Simulation summary

r²SCAN run on trigonal MgZrN₂ (magnesium zirconium nitride) (P3m1) finished: modulus of elasticity in shear = 73.8 GPa, Young modulus = 194 GPa
r²SCAN run on hexagonal Y₃Ge₅ (yttrium germanide) (P-62c) finished: mass density = 6.09 g/cm³, energy relative to the most stable decomposition products = 0 meV per atom, atomisation energy per atom = 4.74 eV per atom, DOS at the Fermi level = 0.22 per eV per atom
an estimate of Ce³⁺'s light (r²SCAN+U ΔSCF and a learned potential's force constants, scaled to measurement) run on monoclinic AlCaGeLaN₄ (P2₁) finished: predicted energy of the 5d–4f luminescence of Ce³⁺ = 2.25 eV
r²SCAN+U run on tetragonal La-438 (I4/mmm), (107)-oriented surface finished: H adsorption energy at an anion site = -0.68 eV
HSE06 run on Gd2Mo3O12 (P-421m) finished: computed minimum direct energy gap = 5.10 eV
revTPSS run on Pd2Cu (P-3m1) finished: mass density = 11.25 g/cm³, DOS at the Fermi level = 1.17 per eV per atom
r²SCAN run on monoclinic LuTa₂C₃ (lutetium tantalum carbide) (C2/m), (10-1)-oriented surface finished: vacuum work function = 3.43 eV
r²SCAN run on monoclinic ordered Sn₀.₅Ge₀.₅I₂ (P2/m) finished: computed minimum direct energy gap = 2.23 eV
r²SCAN+rVV10 run on monoclinic Br₂Cl₂Hg₂Zn (C2) finished: modulus of elasticity in shear = 8 GPa, Young modulus = 21 GPa
PBEsol run on trigonal Au₂Ti₄N₃ (gold titanium nitride) (P-3m1), (01-15)-oriented surface finished: γ_surf = 1.49 J m-2
band alignment (HSE06, as a correction to r²SCAN+rVV10) run on Cs2PtTe2S (P-1), (001) surface, against: water finished: band-edge margin for hydrogen production at pH 7 with the HSE06 hybrid functional = 2.26 eV, depth of the valence band edge below the water oxidation level at pH 7 with the HSE06 hybrid functional = -1.77 eV, limiting driving force for water splitting at pH 7 (HSE06) = -1.77 eV
HSEsol run on wurtzite-derived BeCN₂ finished: V/N = 6.0 Å³ per atom
r²SCAN run on tetragonal V-Ag compound V₃Ag (P4/nmm) finished: mass density = 7.34 g/cm³, energy relative to the most stable decomposition products = 66 meV per atom, atomisation energy per atom = 4.13 eV per atom, DOS at the Fermi level = 0.80 per eV per atom
r²SCAN+U run on monoclinic NaMn₂FeO₆ (sodium manganese iron oxide) (C2/m) finished: V/N = 12.3 Å³ per atom
r²SCAN+rVV10 run on orthorhombic Sr-Pt-Bi compound Sr₃PtBi₂ (Pnma) finished: net magnetization = 0.00 Bohr magnetons per atom
r²SCAN+rVV10 run on hexagonal elemental tin (P6₂22) finished: mass density = 6.39 g/cm³, atomisation energy per atom = 3.20 eV per atom, DOS at the Fermi level = 0.493 per eV per atom; vs measured: Sn (I41/amd): cohesive energy = 3.12 eV per atom (sublimation energy); Sn (white tin (β, body-centred tetragonal), I41/amd): density = 7.3 g/cm³